Crystal	Symmetry	Case	Method	Remark	Result	lab value
In3Al2GaP5Bi	Cm, No. 8	-	PET-OMAD-S+D3(BJ) (machine-learned potential)	-	shear modulus (Hill average) 27.34 GPa; Young's modulus (Hill average) 72.34 GPa; highest zone-centre vibration of the computed cell 445.5 cm⁻¹; energy of mixing from In3Al3P5Bi and In3Ga3P5Bi in the Cm structure 2.294 meV/atom; Poisson's ratio (Hill average) 0.323; longitudinal speed of sound in a polycrystal 4.639 km/s	-
Sn3PbO8	Pm, No. 6	-	DFT-r2SCAN	-	density 7.938 g/cm³; mean distance to the nearest neighbour 2.111 Å; lattice constant a 5.431 Å; lattice constant b 3.365 Å; lattice constant c 7.914 Å; β of the conventional cell 90.15 °	-
wurtzite GaP	P63mc	-1.5% biaxial strain in the (11-20) plane	DFT-r2SCAN	-	energy relative to the unstrained cell 5.893 meV/atom; mean in-plane stress, positive in tension -2.999 GPa	-
bismuth disulfide	C2/c, No. 15	-	DFT-HSE06	-	calculated band gap 1.09 eV	BiS2 (monoclinic high-pressure phase, C2/m): band gap 1.1 eV (powder, UV-Vis-NIR spectroscopy)
Hf2Zr2S3Se5	P3m1	+3% biaxial strain in the (0001) plane	r2SCAN+D3(BJ)	-	energy relative to the unstrained cell 19.73 meV/atom; mean in-plane stress, positive in tension 4.134 GPa	-
La5YAu4Hg2	I4mm, No. 107	-	DFT-r2SCAN	-	density of states within about 0.4 eV of the Fermi level 0.853 states/eV per atom	-
Hg3Te2Cl2	I213, No. 199	-	DFT-PBEsol	-	formation energy -0.42 eV/atom	-
orthorhombic nickel germanide	-	+3% [010] uniaxial strain, lateral dimensions fixed	DFT-PBEsol	doubtful	energy relative to the unstrained cell 7.197 meV/atom	-
NbW3	P4/mmm, No. 123	-	DFT-HSE06	-	density of states within about 0.4 eV of the Fermi level 0.305 states/eV per atom	-
Ba2AuAs	R-3m, No. 166	-	DFT (LDA)	-	calculated smallest direct gap 0.547 eV	-
IrPSe	P213, No. 198	-	DFT-r2SCAN	-	volume 16.5 Å³/atom	-
half-Heusler HfPtGe	F-43m, No. 216	-	mTASK	-	mean electron effective mass 0.97 m_e	-